DFT results

According to PBE, Cd4SeTe3 (space group No. 115) has an electron effective mass of 0.05 mₑ.
According to LAK, PbCaTi2O6 (space group Cmcm) has a hole conductivity effective mass (directional harmonic mean) of 0.561 mₑ.
At the r2SCAN level, V2GeO4F2 (space group No. 62) ((100)-plane biaxial strain: +1%) shows a mean atomic volume of 11.4 Å3/atom. Experimentally, unstrained V2GeO4F2 (Pnma) has a volume of 11.33 Å³/atom (diffraction).
At the PET-OMat-S (machine-learned potential) level, TiCr3N4 (space group No. 221) shows a bulk modulus K of 253 GPa.